DFT results

We ran MACE-MPA-0+D3(BJ) (machine-learned potential) on ordered Al1.25In0.75O3 in P1, #1 and found that its bulk modulus B is 203 GPa.
When MgPbO2 in P4mm, #99 is calculated with r2SCAN+rVV10, the formation energy is -1.94 eV atom⁻¹.
When the point defect Si_{Bi} in BiSbBr6 in R3, #146 (1 in 4) is calculated with DFT (LDA), the largest local spin magnetic moment μ_spin is 0.397 μB.
When an atomically thin sheet of ordered Mg0.5Cd0.5Cl2 is calculated with DFT-PBEsol, the unit cell dimension a is 3.706 Å, the lattice constant b is 6.456 Å, the average nearest-neighbor distance ⟨d_NN⟩ is 2.529 Å, the out-of-plane distance between the outermost atoms is 2.853 Å and the average distance from Cl to its 3 nearest neighbors is 2.567 Å.
When Ga2Al2SbAs3 in Pm, #6 is calculated with DFT (LDA), the theoretical E_gap is 0.39 eV.
We ran HSE06@PBE on a (111)-oriented Cs2GeCl6 surface in Fm-3m, #225 (11.4 Å film) and found that its theoretical E_g^dir is 3.580 eV.
When a (111)-oriented c-Si surface (15.7 Å film, hydrogen-capped) is calculated with HSE06@PBE, the E_vac − E_VBM is 5.07 eV.
When the (11-20) surface of L11 CuNi in R-3m (6.2 Å film) is calculated with DFT-r2SCAN (remark: doubtful: it includes the strain energy of another functional's geometry), the surface energy per unit area is 2.25 J/m^2.
We ran DFT-PBEsol on Cd in I4/mmm, #139 and found that its atomic volume is 21.4 Å³/atom. Measurements on Cd (P63/mmc) find a volume of 21.59 Å³/atom (diffraction).
When RbAlO2 in Pna21, #33 is calculated with PBE+D3(BJ), the theoretical E_gap is 3.87 eV.
When the (110) surface of ScGe in Cmcm (11.1 Å film) is calculated with DFT-PBEsol, the density of states within about 0.2 eV of the Fermi energy is 0.563 states/eV per atom.
We ran DFT-PBEsol on CsRbK2Nb4O12 in I4/mmm, #139 and found that its effective mass of electrons is 0.38 m_e.
We ran PET-OMat-S (machine-learned potential) on a (11-20)-oriented ordered AlAs0.5Sb0.5 surface in P3m1, #156 (8.4 Å film) and found that its surface energy per unit area is 0.48 J/m^2.
We ran MACE-MPA-0 (machine-learned potential) on the point defect Te_{Cl} (7-fold site) in Cs2LiCl3 in P21/m, #11 (1 in 12) and found that its energy of substitution is 3.27 eV.
We ran DFT-PBE on the point defect v_{Se}⁰ in Li2Se in Immm, #71 (under +0.5% of biaxial strain in the (110) plane, 24-atom cell) and found that its average displacement of first-nearest-neighbor atoms away from the defect site is -0.010 Å and its max. displacement of host atoms is 0.016 Å.
When the point defect Ga_{Si} (next to 1 Hf, 2 Si, 4 Ti and 2 Zr) in HfZrTi2Si4 in P-1, #2 (1 in 16) is calculated with DFT-PBEsol, the density of states within about 0.4 eV of the Fermi energy is 0.371 states/eV per atom.
When AlInGa2Cu2O8 in Pm is calculated with MACE-MPA-0 (machine-learned potential), the formation energy is -1.67 eV atom⁻¹.
When the point defect N_{O} (site 2 of 3) in In2Si2O7 in C2/m, #12 (14.3% N) is calculated with PBE+D3(BJ), the total spin magnetic moment of the cell is 1 μB and the largest local spin magnetic moment μ_spin is 0.472 μB.
When the point defect Cl_{N} in Hf2CN in P4/mmm, #123 (1 in 8) is calculated with DFT-PBE, the unit cell dimension a is 3.287 Å, the c lattice constant is 4.635 Å, the ⟨d_NN⟩ (dopant site, 6-fold coordination) is 2.529 Å and the relative change in volume per atom is 3.044 %.
When a (10-10)-oriented 2H-SiC surface in P63mc, #186 (16.1 Å film, hydrogen-capped) is calculated with DFT-PBE, the nucleus-to-nucleus film thickness excluding hydrogen atoms is 14.27 Å and the smallest separation between two non-hydrogen atoms is 1.884 Å.
When the point defect Mo_{Ge}⁰ (next to 3 Ge, 3 Mo, 2 Si and 2 W) in W2MoGe2Si4 in Cm, #8 (27-atom cell, from the pure elements) is calculated with DFT-PBEsol, the ΔE_f is 2.58 eV.
When the point defect v_{O}⁰ (site 3 of 4) in ordered Hf0.5Zr0.5O2 in Pmmn, #59 (48-atom cell, from the pure elements) is calculated with DFT-PBEsol (remark: doubtful), the ΔE_f is 6.18 eV.
We ran DFT-PBE on a neutral S vacancy in NaCrSSe in R3m (28-atom cell) and found that its theoretical largest gap near E_F is 0.480 eV and its theoretical energy gap between occupied and unoccupied states is 0.000 eV.
When Cd substituting for In in InAlBAs3 in P3m1 (1 in 4) is calculated with DFT-PBE, the unit cell dimension a is 3.887 Å, the c lattice constant is 10.03 Å, the ⟨d_NN⟩ (dopant site, 4-fold coordination) is 2.582 Å and the relative change in volume per atom is -1.304 %.
When the point defect As_{S} (site 1 of 3) in Cd4ZnS3Se2 in Cm, #8 (1 in 9) is calculated with DFT-HSE06, the theoretical largest gap near E_F is 1.448 eV and the theoretical energy gap between occupied and unoccupied states is 0.000 eV.
We ran DFT-PBEsol on a (010)-oriented HfZrTiN3 surface in Imm2, #44 (6.7 Å film) and found that its density of states within about 0.2 eV of the Fermi energy is 0.329 states/eV per atom.
When the point defect Sb_{Te} in PbCdTe2 in R-3m, #166 (1 in 14) is calculated with DFT-PBE, the unit cell dimension a is 4.483 Å, the c lattice constant is 21.89 Å, the ⟨d_NN⟩ (dopant site, 6-fold coordination) is 3.115 Å and the relative change in volume per atom is -0.553 %.
When a sheet of SiTe2 in P-3m1 (1 layer) is calculated with PBE+D3(BJ), the density of states within about 0.2 eV of the Fermi energy is 0.441 states/eV per atom.
When CaBe2Ge2-type ThNi2P2 is calculated with DFT-r2SCAN, the unit cell dimension a is 4.107 Å and the c lattice constant is 8.957 Å. Experimentally, it has a = 4.085, c = 9.08 Å (Guinier X-ray powder diffraction).
When the (110) surface of RuGe in Pm-3m (8.5 Å film) is calculated with DFT (LDA), the theoretical E_gap is 0.00 eV. When bulk RuGe (B20 cubic, P213) is measured, the band gap is 0.15 eV (ceramic, electrical resistivity).
When B2NP in R3m, #160 is calculated with vdW-DF-cx (remark: doubtful: it includes the strain energy of another functional's geometry), the formation energy is -0.46 eV atom⁻¹.
We ran DFT-PBEsol on Ba2ZrRuO6 in Fm-3m, #225 and found that its formation energy is -2.66 eV atom⁻¹.